Formula  Symmetry  System  Theory  Calculated minimum direct band gap [eV]  experimental value
monoclinic hafnium oxide  P2₁/c  +1% biaxial strain in the (010) plane  HSE06@PBE  5.951  unstrained HfO2 (monoclinic, P21/c): smallest direct gap 5.61 eV (powder, 300 K, diffuse reflectance)
LaBiGa2O6  P-3m1  on the lattice of LaBiAl2O6  PBEsol  2.702  -
SnBa₂S₄  Ama2  -  HSE06@PBE  3.395  -
SiGe  P3m1  +2% biaxial strain in the (10-10) plane, other dimensions held  GW (G0W0 from LDA)  1.021  -
ordered W₀.₅Mo₀.₅Se₀.₅S₀.₅Te  P3m1  -  PBE  0.698  -
TiAl₂SrO₆  P4/mmm  -  r2SCAN  1.018  -
B3 beryllium sulfide  -  -1.5% uniaxial strain along [001]  rSCAN  6.157  -
AlGaO₃  R3̄c  -  PBE+D3(BJ)  2.837  AlGaO3 (alloy, R-3c): band gap 6.45 eV (film, XPS energy-loss onset)